trigonal MoNbN (No. 156) was studied in r2SCAN, where its K0 equals 261 GPa.

rhombohedral LiAsF6 (No. 148) was studied in PBEsol, where its K0 equals 18 GPa.

stishovite (SiO2) (No. 136) (at 4 GPa) was studied in PBEsol, where its K0 equals 312 GPa. In the lab, SiO2 (stishovite, P42/mnm) at ambient pressure shows a bulk modulus of 314 GPa (isothermal).

Within PBEsol, wurtzite ZnS (No. 186) (at 7.5 GPa) is found to have a K0 of 111 GPa. As measured, ZnS (P63mc) at ambient pressure has a bulk modulus of 76 GPa (single crystal).

Within PET-OMAD-S (machine-learned potential), iron pyrite (FeS2) is found to have a K0 of 168 GPa. Experimentally, it has a bulk modulus of 147.9 GPa (pyrite, from single-crystal elastic constants).

Within PBEsol, tetragonal ZrSiO4 (No. 141) is found to have a K0 of 221 GPa. In experiments on it, the bulk modulus is 224.9 GPa (zircon, single crystal, 300 K, single-crystal X-ray diffraction in diamond-anvil cell).

rhombohedral Nb2ZrB6 (No. 166) was studied in PBEsol, where its K0 equals 284 GPa.

Within PBEsol, Heusler AlCu2Sc is found to have a K0 of 118 GPa.

Within PBEsol, tetragonal GaBP2 (No. 115) is found to have a K0 of 117 GPa.

Within PET-OMAD-S (machine-learned potential), tetragonal ordered Ta0.5Nb0.5B (No. 123) is found to have a K0 of 234 GPa.

Within PBEsol, rock salt NaCl (No. 225) is found to have a K0 of 26 GPa. As measured, NaCl (Fm-3m) has a bulk modulus of 25 GPa (rocksalt, adiabatic).

cubic AlSb (No. 216) (+1.5% axial strain in the [111] direction) was studied in PBEsol, where its K0 equals 52 GPa. Measurements on unstrained AlSb (4-coordinated, F-43m) find a bulk modulus of 57.3 GPa.

rhombohedral ZnGeN2 (No. 166) was studied in PBEsol, where its K0 equals 216 GPa.

rhombohedral ZnSiN2 (No. 166) ((0001) plane strained biaxially by -1.6%) was studied in PBEsol, where its K0 equals 282 GPa.

Within r2SCAN, trigonal Al2RhTi (No. 156) is found to have a K0 of 127 GPa.

trigonal ordered Sc0.5Ga0.5N (No. 156) ((0001) plane strained biaxially by -1.5%) was studied in PBEsol, where its K0 equals 169 GPa.

Within PBEsol, tetragonal RhAl2Sc (No. 123) is found to have a K0 of 128 GPa.

tetragonal BAsO4 (No. 82) (keeping the BPO4 lattice) was studied in PET-OMAD-S (machine-learned potential), where its K0 equals 73 GPa. Experimentally, BAsO4 (I-4) has a bulk modulus of 49 GPa (powder, high-pressure X-ray diffraction).

Within PBEsol, rhombohedral TiCaO3 (No. 148) is found to have a K0 of 148 GPa. Experiment gives TiCaO3 (Pnma) a bulk modulus of 175 GPa (ultrasonic interferometry).

YTiSn (P4/nmm) was studied in PBEsol, where its K0 equals 83 GPa.

Within MACE-MPA-0 (machine-learned potential), VNbCN (Pmm2) is found to have a K0 of 336 GPa.

Within PBEsol, TaNbN2 (P4/mmm) is found to have a K0 of 346 GPa.

Within PET-OMAD-S (machine-learned potential), tetragonal Ni2LaSi2 (No. 139) is found to have a K0 of 118 GPa.

Within PBEsol, tetragonal RhNb (No. 123) is found to have a K0 of 245 GPa.